{"formula": "In4SbBi3", "sg": "Pmma", "case": "Pmma order with 25% unlike pairs", "xc": "DFT (PBE)", "computed band gap [eV]": 0.00}
{"formula": "hexagonal Bi4KO6I", "sg": "P6/mmm", "xc": "HSEsol", "computed direct band gap [eV]": 3.073}
{"formula": "tetragonal cesium rhenium phosphide (CsRe2P2)", "sg": "I4/mmm", "case": "on the lattice of CsMn2P2", "xc": "PET-OMat-S (machine-learned potential)", "remark": "without LO-TO splitting", "highest optical phonon frequency at Γ [cm⁻¹]": 369}
{"formula": "hexagonal BP", "sg": "P-6m2", "lab value": "BP (F-43m): volume = 11.77 Å³/atom (diffraction)", "xc": "DFT (PBE)", "volume [Å3/atom]": 10.4}
{"formula": "tetragonal YNaAsBr", "sg": "P4/mmm", "xc": "optB88-vdW", "softest optical mode frequency at q = 0 (negative if unstable) [cm⁻¹]": 64.12}
{"formula": "Si2O3H2", "sg": "R-3", "xc": "r2SCAN+D3(BJ)", "computed band gap [eV]": 6.89}
{"formula": "monoclinic PbSn9 intermetallic", "sg": "C2", "case": "at 4 GPa", "xc": "DFT (PBEsol)", "volume [Å3/atom]": 25.6}
{"formula": "hexagonal LiScTa intermetallic", "sg": "P63/mmc", "xc": "DFT (PBE)", "volume [Å3/atom]": 18.7}
{"formula": "cadmium zinc fluoride (CdZnF4)", "case": "two-dimensional structure", "xc": "hybrid DFT (HSE06)", "ionization potential [eV]": 10.46}
{"formula": "trigonal indium gallium aluminum antimonide (InGaAlSb3)", "sg": "P3m1", "xc": "DFT (PBEsol)", "E_form [eV per atom]": -0.08}
{"formula": "rhombohedral lanthanum yttrium aluminum oxide (LaYAl2O6)", "sg": "R32", "case": "+2% uniaxial strain along [0001]", "xc": "DFT (r2SCAN)", "mean transverse normal strain [%]": -0.343}
{"formula": "hexagonal zinc telluride (ZnTe)", "sg": "P63mc", "case": "+1.5% uniaxial strain along [11-20]", "lab value": "unstrained ZnTe (F-43m): hole mass = 0.65 m_e (298 K)", "xc": "DFT (PBEsol)", "reciprocal of the direction-averaged inverse hole effective mass [m₀]": 0.194, "elastic strain energy [meV/atom]": 1.111, "uniaxial stress (+ tensile, − compressive) [GPa]": 0.982}
{"formula": "monoclinic GeAs2S2Te2", "sg": "Cm", "xc": "DFT (PBEsol)", "computed direct band gap [eV]": 0.349}
{"formula": "monoclinic TiSe2O6", "sg": "P21/c", "case": "+1.6% biaxial strain in the (001) plane", "xc": "DFT (PBEsol)", "longest O–neighbour distance in the first coordination sphere [Å]": 1.927}
{"formula": "hexagonal PdNi intermetallic", "sg": "P-6m2", "case": "+2.25% biaxial strain in the (10-10) plane", "xc": "SevenNet-l3i5 (machine-learned potential)", "volume [Å3/atom]": 13.7}
{"formula": "hexagonal hafnium zirconium aluminum carbide (HfZrAl3C4)", "sg": "P-6m2", "xc": "AM05", "remark": "doubtful: it includes the strain energy of another functional's geometry", "E_form [eV per atom]": -0.49}
{"formula": "CsGaRe2O6", "sg": "P4/mmm", "xc": "DFT (PBEsol)", "computed band gap [eV]": 0.00}
{"formula": "WMo3Te8", "sg": "Imm2", "case": "+2.4% uniaxial strain along [010]", "xc": "rev-vdW-DF2", "longest W–neighbour distance in the first coordination sphere [Å]": 2.738, "mean transverse normal strain [%]": -0.151}
{"formula": "spinel Ge3N4", "case": "+2% uniaxial strain along [110]", "xc": "DFT (PBE)", "elastic strain energy [meV/atom]": 4.657, "uniaxial stress (+ tensile, − compressive) [GPa]": 7.620}
{"formula": "orthorhombic iridium nickel germanide (IrNiGe2)", "sg": "Pmn21", "case": "+1% biaxial strain in the (001) plane", "xc": "DFT (PBEsol)", "unit cell dimension a [Å]": 3.618, "lattice constant b [Å]": 5.385, "c lattice constant [Å]": 5.967, "crystal density [g/cm3]": 11.32, "mean nearest-neighbor separation [Å]": 2.408, "shortest Ge–neighbor distance in the first coordination shell [Å]": 2.406}
{"formula": "CuHfF6", "sg": "P-1", "case": "+3% shear strain between [100] and [010]", "xc": "DFT (PBEsol)", "remark": "doubtful", "shearing stress [GPa]": 0.985}
{"formula": "monoclinic hafnium platinum selenide (HfPtSe4)", "sg": "P2/m", "case": "+2.4% biaxial strain in the (100) plane, other dimensions held", "xc": "PBE+D3(BJ)", "mean nearest-neighbor separation [Å]": 2.586, "shortest Se–neighbor distance in the first coordination shell [Å]": 2.560, "longest Se–neighbour distance in the first coordination sphere [Å]": 2.691}
{"formula": "trigonal cadmium manganese sulfide (CdMnS2)", "sg": "P3m1", "xc": "DFT (PBEsol)", "remark": "not the ground state", "volume [Å3/atom]": 22.9}
{"formula": "tetragonal PtSr2TeO6", "sg": "I4/m", "xc": "MACE-MPA-0 (machine-learned potential)", "E_form [eV per atom]": -1.80}